[DFT (r2SCAN)] CdSnPSb in R3m, #160, Se on the P site, sublattice concentration 1/7: computed largest energy gap near the Fermi level = 0.340 eV, computed electronic gap between occupied and empty levels = 0.000 eV
[DFT (r2SCAN)] MgZn3O4 in P3m1, Y substituting for Mg, 1 in 4: computed largest energy gap near the Fermi level = 1.476 eV, computed electronic gap between occupied and empty levels = 0.000 eV [experiment: MgZn3O4 (alloy, P63mc): band gap = 3.83 eV (film, optical absorption)]
[HSE06@PBE] TeSe2 in P43212, neutral Se-on-Te antisite, 24-atom cell: computed largest energy gap near the Fermi level = 0.922 eV, computed electronic gap between occupied and empty levels = 0.922 eV
[HSE06@PBE] KAuF4 in I4/mcm: computed largest energy gap near the Fermi level = 4.456 eV, computed electronic gap between occupied and empty levels = 4.456 eV
[HSE06@PBE] Se in P3_121, #152: computed largest energy gap near the Fermi level = 1.062 eV, computed electronic gap between occupied and empty levels = 1.062 eV [experiment: band gap = 1.79 eV]
[HSE03] Ba3Zr2O7 in I4/mmm, #139, As on the O site (site 2 of 3), doped with 14.3% arsenic: computed largest energy gap near the Fermi level = 1.305 eV, computed electronic gap between occupied and empty levels = 0.000 eV
[revTPSS] ScAl3O6 in R3, #146, N on the O site (site 2 of 2), doped with 16.7% nitrogen: computed largest energy gap near the Fermi level = 3.167 eV, computed electronic gap between occupied and empty levels = 0.764 eV
[HSE06@PBE] SrSnO3 in Imma: computed largest energy gap near the Fermi level = 3.433 eV, computed electronic gap between occupied and empty levels = 3.433 eV [experiment: SrSnO3 (perovskite, Pnma): optical gap = 4.06 eV]
[hybrid DFT (HSE06)] ScIn2GaN4 in P3m1: computed largest energy gap near the Fermi level = 1.724 eV, computed electronic gap between occupied and empty levels = 1.724 eV
[hybrid DFT (HSE06)] W2SSe3 in P3m1, #156, neutral vacancy on the Se sublattice (site 2 of 3), supercell size: 24 atoms: computed largest energy gap near the Fermi level = 0.777 eV, computed electronic gap between occupied and empty levels = 0.777 eV
[HSE06@PBE] Bi4Se3Te3 in Pm: computed largest energy gap near the Fermi level = 1.055 eV, computed electronic gap between occupied and empty levels = 1.055 eV
[hybrid DFT (HSE06)] MgHfSi2O7 in C2, #5: computed largest energy gap near the Fermi level = 6.585 eV, computed electronic gap between occupied and empty levels = 6.585 eV
[LAK] BaPbSSe in R3m, #160: computed largest energy gap near the Fermi level = 2.358 eV, computed electronic gap between occupied and empty levels = 2.358 eV
[TPSS] PbSiC2 in P-4m2, #115, Sb on the Pb site, sublattice concentration 1/8: computed largest energy gap near the Fermi level = 0.962 eV, computed electronic gap between occupied and empty levels = 0.000 eV
[DFT (PBEsol)] Ba2SrTi3O9 in P4mm, #99, neutral vacancy on the Ba sublattice (site 2 of 2), supercell size: 30 atoms (remark: doubtful: the moment doesn't fit the electron count, so bands are partly filled on this k-mesh): computed largest energy gap near the Fermi level = 1.745 eV, computed electronic gap between occupied and empty levels = 0.000 eV
[hybrid DFT (HSE06)] ScInGaAlS6 in R3, #146, Sn on the Ga site, sublattice concentration 1/4: computed largest energy gap near the Fermi level = 1.439 eV, computed electronic gap between occupied and empty levels = 0.267 eV, cell spin magnetic moment = 1 μB, highest spin moment of any atom = 0.245 μB